DFT results

When rhombohedral MgRb4Cl6 (space group R-3c, no. 167) is calculated with r²SCAN+rVV10, the net magnetic moment μ is 0.00 μB per atom. When tetragonal Hg4MgS5 (space group I-4m2, no. 119) is calculated with r²SCAN+rVV10, the net magnetic moment μ is 0.00 μB per atom. We ran r²SCAN+rVV10 on orthorhombic TlBrCl (space group Fmm2, no. 42) and found that its net magnetic moment μ is 0.00 μB per atom. We ran r²SCAN on monoclinic OsGdSr2O6 (space group C2/m, no. 12) and found that its net magnetic moment μ is 0.00 μB per atom. When monoclinic Sn8TiHg7Ag16Se8S24 (space group Cm, no. 8) is calculated with r²SCAN+rVV10 (remark: the magnetic order is undecided), the net magnetic moment μ is 0.02 μB per atom. We ran r²SCAN on orthorhombic Cu4Li5P6 (space group Immm, no. 71) and found that its net magnetic moment μ is 0.00 μB per atom. We ran r²SCAN on orthorhombic GaAu2Sr (space group Pnma, no. 62) and found that its net magnetic moment μ is 0.00 μB per atom. We ran r²SCAN on RbAg4In8 (space group I4/mmm) and found that its net magnetic moment μ is 0.00 μB per atom. We ran r²SCAN on tetragonal Ni4BaKP4 (space group P4/mmm, no. 123) and found that its net magnetic moment μ is 0.00 μB per atom. When ZnSnBiAs (space group Cc) is calculated with r²SCAN+rVV10, the net magnetic moment μ is 0.00 μB per atom. When Ag2BeSnTe4 (space group I-42m) is calculated with r²SCAN, the net magnetic moment μ is 0.00 μB per atom. When trigonal GeAs4Se7 (space group P-3m1, no. 164) is calculated with vdW-DF-cx, the net magnetic moment μ is 0.00 μB per atom. We ran r²SCAN on L10 iron platinum and found that its net magnetic moment μ is 1.78 μB per atom. Experiment gives FePt (P4/mmm) a net moment of 1.7 μB/atom. When tetragonal PtTi2ScN (space group I4/mcm, no. 140) is calculated with r²SCAN, the net magnetic moment μ is 0.00 μB per atom. When double perovskite CaSr2TeO6 is calculated with r²SCAN+rVV10, the net magnetic moment μ is 0.00 μB per atom. We ran r²SCAN+rVV10 on monoclinic KC3O4N3 (space group C2/m, no. 12) and found that its net magnetic moment μ is 0.00 μB per atom.